Rb2NaMoF6 (Fm-3m): calculated and measured properties

### Volume
| source | value | notes |
|---|---|---|
| r2SCAN+U | 15.99 Å³/atom | calculated |
| PBE | 16.89 Å³/atom | calculated |
| r2SCAN | 15.91 Å³/atom | calculated |
| PBEsol | 15.9 Å³/atom | calculated |
| expt. | 16.08 Å³/atom | diffraction |

### Density
| source | value | notes |
|---|---|---|
| r2SCAN | 4.21 g/cm³ | calculated |
| r2SCAN+U | 4.19 g/cm³ | calculated |
| PBE | 3.97 g/cm³ | calculated |
| PBEsol | 4.22 g/cm³ | calculated |
| expt. | 4.13 g/cm³ | elpasolite, powder |